Calculated properties

DFT-PBE gives Pd2NBr (P42) a unit cell dimension a of 7.307 Å, a lattice parameter c of 6.206 Å, a theoretical density of 6.149 g/cc and a mean nearest-neighbour distance of 2.033 Å. DFT (r2SCAN) predicts that B-ditantalum pentoxide (at 6 GPa) has a unit cell dimension a of 12.72 Å, a b-axis lattice constant of 4.804 Å, a lattice parameter c of 5.470 Å, a theoretical density of 9.098 g/cc, a mean nearest-neighbour distance of 1.891 Å and a shortest Ta nearest-neighbour distance of 1.841 Å. In experiments on Ta2O5 (C2/c), a = 12.785, b = 4.854, c = 5.528 Å (X-ray powder diffraction, on the paper's own axes). In experiments on Ta2O5 (phase not stated) at ambient pressure, the density is 7.93 g/cm³ (298 K). DFT-PBEsol gives nickelous oxide (NiO) (R-3m) a unit cell dimension a of 2.926 Å, a lattice parameter c of 7.091 Å, a theoretical density of 7.079 g/cc, a mean nearest-neighbour distance of 2.062 Å, a shortest Ni nearest-neighbour distance of 2.062 Å and a longest Ni–X distance (X = first-shell neighbor) of 2.062 Å. Experiment gives NiO (R-3m) a = 4.18 Å (NaCl type, rhombohedrally distorted) and a density of 6.79 g/cm³ (trigonal, 296 K, X-ray density). DFT (r2SCAN) gives In<sub>3</sub>As<sub>2</sub>Sb (Cm) (Cm order with 44% unlike pairs) a unit cell dimension a of 22.98 Å, a b-axis lattice constant of 4.434 Å, a lattice parameter c of 7.671 Å, a theoretical density of 5.550 g/cc, a mean nearest-neighbour distance of 2.675 Å and a conventional unit-cell parameter β of 109.4 deg. rev-vdW-DF2 gives WMoSe2Te2 (Cm) (+1.2% uniaxial strain along [010]) a unit cell dimension a of 27.99 Å, a b-axis lattice constant of 3.458 Å, a lattice parameter c of 5.886 Å, a theoretical density of 8.260 g/cc, a mean nearest-neighbour distance of 2.605 Å and a shortest Mo nearest-neighbour distance of 2.540 Å. DFT-PBE gives Co3Ni2Si10 (Immm) (-1% biaxial strain in the (100) plane) a unit cell dimension a of 3.823 Å, a b-axis lattice constant of 5.327 Å, a lattice parameter c of 18.85 Å, a theoretical density of 4.976 g/cc, a mean nearest-neighbour distance of 2.291 Å and a shortest Si nearest-neighbour distance of 2.270 Å. DFT-PBE predicts that AgKBrI (R3m) (at 1.5 GPa) has a unit cell dimension a of 4.501 Å, a lattice parameter c of 21.61 Å, a theoretical density of 4.649 g/cc and a mean nearest-neighbour distance of 3.050 Å. DFT (r2SCAN) gives Ga<sub>2</sub>AlInN<sub>3</sub>P (Pm) (-2% biaxial strain in the (001) plane) a unit cell dimension a of 5.515 Å, a b-axis lattice constant of 3.361 Å, a lattice parameter c of 5.979 Å, a theoretical density of 5.309 g/cc, a mean nearest-neighbour distance of 2.000 Å and a shortest In nearest-neighbour distance of 2.104 Å. DFT-PBEsol gives Ga<sub>4</sub>As<sub>3</sub>Bi (Pmm2) (at 4 GPa) a unit cell dimension a of 4.033 Å, a b-axis lattice constant of 8.086 Å, a lattice parameter c of 5.716 Å, a theoretical density of 6.348 g/cc, a mean nearest-neighbour distance of 2.442 Å and a shortest As nearest-neighbour distance of 2.399 Å. DFT-PBE gives ordered Na<sub>0.5</sub>Li<sub>0.5</sub>Te<sub>0.25</sub>Se<sub>0.75</sub> (P3m1) (at 0.5 GPa) a unit cell dimension a of 4.529 Å, a lattice parameter c of 10.79 Å, a theoretical density of 3.675 g/cc, a mean nearest-neighbour distance of 2.737 Å, a shortest Na nearest-neighbour distance of 2.880 Å and a longest Na–X distance (X = first-shell neighbor) of 3.033 Å. rev-vdW-DF2 predicts that SnSi3C2Ge2 (P3m1) has a unit cell dimension a of 3.168 Å, a lattice parameter c of 14.85 Å, a theoretical density of 4.789 g/cc and a mean nearest-neighbour distance of 2.148 Å. DFT (r2SCAN) predicts that ordered ZnS<sub>0.75</sub>Se<sub>0.25</sub> (Pm) has a unit cell dimension a of 9.450 Å, a b-axis lattice constant of 3.860 Å, a lattice parameter c of 9.455 Å, a theoretical density of 4.462 g/cc, a mean nearest-neighbour distance of 2.346 Å and a conventional unit-cell parameter β of 109.5 deg. DFT-PBE gives AlGaNP (Pmm2) (+0.5% uniaxial strain along [100]) a unit cell dimension a of 3.527 Å, a b-axis lattice constant of 3.573 Å, a lattice parameter c of 4.934 Å, a theoretical density of 3.783 g/cc, a mean nearest-neighbour distance of 2.087 Å and a shortest N nearest-neighbour distance of 1.980 Å. DFT-PBEsol predicts that ordered Rb<sub>0.5</sub>Li<sub>0.5</sub>TaO<sub>3</sub> (Fm-3m) (at 10 GPa) has a unit cell dimension a of 7.848 Å, a theoretical density of 7.562 g/cc, a mean nearest-neighbour distance of 2.125 Å, a shortest Li nearest-neighbour distance of 2.775 Å, a longest Li–X distance (X = first-shell neighbor) of 2.775 Å and a volume strain ε<sub>V</sub> of -4.320 %. DFT-PBE gives paraelectric lithium metaniobate (-3% biaxial strain in the (11-20) plane) a unit cell dimension a of 5.129 Å, a lattice parameter c of 13.37 Å, a theoretical density of 4.724 g/cc, a mean nearest-neighbour distance of 1.945 Å, a shortest Li nearest-neighbour distance of 1.934 Å and a longest Li–X distance (X = first-shell neighbor) of 1.961 Å. Experimentally, unstrained LiNbO3 (R-3c) has a = 5.138, c = 13.499 Å (diffraction). Experimentally, unstrained LiNbO3 (R3c) has a density of 4.64 g/cm³ (298 K). DFT-PBEsol predicts that manganese monotelluride (MnTe) (P6<sub>3</sub>/mmc) (+1.2% biaxial strain in the (0001) plane) has a unit cell dimension a of 4.026 Å, a lattice parameter c of 12.79 Å, a theoretical density of 6.757 g/cc, a mean nearest-neighbour distance of 2.805 Å, a shortest Te nearest-neighbour distance of 2.789 Å and a longest Te–X distance (X = first-shell neighbor) of 2.853 Å. As measured, unstrained MnTe (hexagonal, P63/mmc) has a density of 6 g/cm³ (298 K).